First-principles data

ZnSnCl₆ in P3, No. 143 / PET-MAD-S 1.6+D3(BJ) (machine-learned potential) / bulk modulus 26 GPa
Be₂Hf in P6/mmm, No. 191, +2.25% [112̄0] uniaxial strain / PBEsol (remark: without LO-TO splitting) / top optical phonon 625 cm-1
wolframite-type GaTaO4 in P2/c, +2% biaxial strain in the (010) plane / AM05 / computed band gap 3.18 eV; vs measured: unstrained GaTaO4 (P2/c): band gap = 4.61 eV (powder, diffuse reflectance)
Sn₂GeZnSe₄ in Pm, No. 6 / r2SCAN (remark: doubtful: it includes the strain energy of another functional's geometry) / energy of formation -0.42 eV/atom
YRu in Pm3̄m, No. 221, -1.5% [111] uniaxial strain / M11-L / density of states within about 0.2 eV of the Fermi level 0.582 states/eV per atom / mean Fermi velocity 7.754 10⁵ m/s
V3Co2 in C2/c / r²SCAN+rVV10 / energy of formation 0.06 eV/atom
Hf2AlC MAX phase in P63/mmc / optB86b-vdW / energy of formation -0.76 eV/atom
TiFePb₂O₆ in Fm3̄m, No. 225 / SevenNet-0 (machine-learned potential) / lowest optical phonon at the zone centre (negative if imaginary) -132.3 cm⁻¹
Sc3FeSe6 in R-3 / PBEsol / net moment 0.30 μB/atom
Nb₂Ni in Fmmm, No. 69 / r2SCAN / bulk modulus 191 GPa
CuAlSe2 in Fdd2 / HSE06 / computed band gap 2.30 eV; vs measured: CuAlSe2 (chalcopyrite, I-42d): band gap = 2.67 eV
ScTiTa₂O₈ in P2, No. 3, cell parameters taken from LuScTa₂O₈ / mBEEF / largest spin moment on one atom 0.928 μB
Co₃GaAl₂In in C2/m, No. 12, -4.5% (001) biaxial strain / PET-OMat-S (machine-learned potential) / energy relative to the unstrained cell 57.95 meV/atom / mean in-plane stress, positive in tension -16.06 GPa
Hf₄Mn₂Fe₃Co₃ in C2/m, No. 12 / r2SCAN / net moment 1.07 μB/atom
Ba₅Hf₄Te₁₃ in I4/mmm, No. 139 / mTASK / computed smallest direct gap 0.691 eV
Pd₅Al in Cmmm, No. 65 / HSE06 / density of states within about 0.2 eV of the Fermi level 0.463 states/eV per atom
W₂MoSe₄Te₂ in P3m1, No. 156, +0.75% (0001) biaxial strain / SevenNet-0+D3(BJ) (machine-learned potential) / energy relative to the unstrained cell 1.495 meV/atom / mean in-plane stress, positive in tension 1.446 GPa
HgZn₄S₂Te₃ in R3m, No. 160 / BEEF-vdW / volume 27.6 Å³/atom
MoRh₄Cu in I422, No. 97 / PET-OMat-S (machine-learned potential) (remark: without LO-TO splitting) / top optical phonon 301 cm-1
Mg₂Sc₆O in Fm3̄m, No. 225, -3% (110) biaxial strain / PBEsol / volume 19.4 Å³/atom
La2Ni3MnSi4 in P-4m2, on the lattice of La2Ni3MnGe4 / PBEsol / density of states within about 0.2 eV of the Fermi level 0.581 states/eV per atom / shear modulus (Hill average) 54.67 GPa / Young's modulus (Hill average) 137.0 GPa / elastic constant C11 176.6 GPa / elastic constant C12 33.28 GPa / elastic constant C13 66.70 GPa
Sc3C2Ge in P63/mmc, -2.25% biaxial strain in the (11-20) plane / LDA / computed band gap 0.00 eV
NaNiTl₂F₆ in I4/mmm, No. 139 / HSE06 / largest spin moment on one atom 0.870 μB
Sr3In2O6 in I4/mmm / r2SCAN / onset of strong absorption (10 per μm) 4.174 eV / reflectance at 589 nm 13.23 % / refractive index at 589 nm 2.144 / extinction coefficient at 589 nm 0.005 / refractive index at 193 nm 2.196 / extinction coefficient at 193 nm 0.652
HfTi₇O₁₆ in P1, No. 1, +1% [001] uniaxial strain / LDA / computed smallest direct gap 2.302 eV
Ti₄Rh₄Sb₃As in P4̄3m, No. 215 / HSE06 / mean electron mass 0.59 m_e
AgNi in P4/mmm, No. 123 / PBEsol / density 10.28 g/cm³ / mean distance to the nearest neighbour 2.657 Å / lattice constant a 2.697 Å / lattice constant c 3.699 Å / mean distance from the Ni site to its 12 nearest neighbours 2.670 Å
K₃WO₄F in P4̄3m, No. 215 / HSE06 / computed smallest direct gap 6.357 eV
yttrium orthoferrite in P4mm, No. 99 / PBEsol (remark: not the ground state) / net moment 0.88 μB/atom
Zr₃Ru₂Pt in P4/mmm, No. 123, +3% (001) biaxial strain / LDA / density of states within about 0.2 eV of the Fermi level 0.926 states/eV per atom
Ca₂ReO₄ in I4/mmm, No. 139 / WC / density of states within about 0.2 eV of the Fermi level 0.270 states/eV per atom
RbK₄CuBi₂ in R3̄m, No. 166 / PET-MAD-S 1.6 (machine-learned potential) / bulk modulus 17 GPa